Computed values

crystal, symmetry, case, functional, remark, result, measured
Pd2CaSb, Pnma, -, DFT-r2SCAN, -, unit-cell edge length a 7.645 Å; lattice parameter b 7.205 Å; unit-cell parameter c 6.116 Å, -
Pt7Ru5, Cm, "nickel on the platinum site (site 1 of 7), 1-in-21 replacement", DFT-r2SCAN, -, unit-cell edge length a 11.63 Å; lattice parameter b 3.835 Å; unit-cell parameter c 8.669 Å; average distance from the impurity site to the 12 nearest atoms 2.729 Å; change in average atomic volume -0.764 %, -
Al2Ag2Co, R3m, "nickel on the cobalt site, 1-in-7 replacement", DFT-r2SCAN, -, unit-cell edge length a 2.830 Å; unit-cell parameter c 32.80 Å; average distance from the impurity site to the 12 nearest atoms 2.736 Å; change in average atomic volume 0.126 %, -
ZnCa, Cmcm, -, DFT-r2SCAN, -, unit-cell edge length a 4.204 Å; lattice parameter b 11.18 Å; unit-cell parameter c 4.450 Å, "a = 4.202, b = 11.61, c = 4.442 Å (quoted from ICSD entry 58944, on the paper's own axes)"
InTi3N, Pm-3m, "tin on the indium site, 1-in-8 replacement", DFT-r2SCAN, "doubtful: the cells may be in different spin or electronic states, so their differences needn't come from the stated change", unit-cell edge length a 4.191 Å; average distance from the impurity site to the 12 nearest atoms 2.926 Å; change in average atomic volume 0.705 %, -
SnCu2Au2, P4/mbm, -, DFT-r2SCAN, -, unit-cell edge length a 6.989 Å; unit-cell parameter c 3.361 Å, -
TaSn2Se6, C2/m, -, r2SCAN+D3(BJ), -, unit-cell edge length a 16.95 Å; lattice parameter b 3.694 Å; unit-cell parameter c 7.610 Å; crystal density 6.367 g/cm^3; nearest-neighbor distance averaged over all atoms 2.633 Å; conventional-cell β 102.4 deg, -
Ta3Mo5, Im-3m, "Hf substituting for Mo (next to 8 Mo), 1 in 20", DFT-r2SCAN, -, unit-cell edge length a 6.420 Å; average distance from the impurity site to the 8 nearest atoms 2.837 Å; change in average atomic volume 0.875 %, -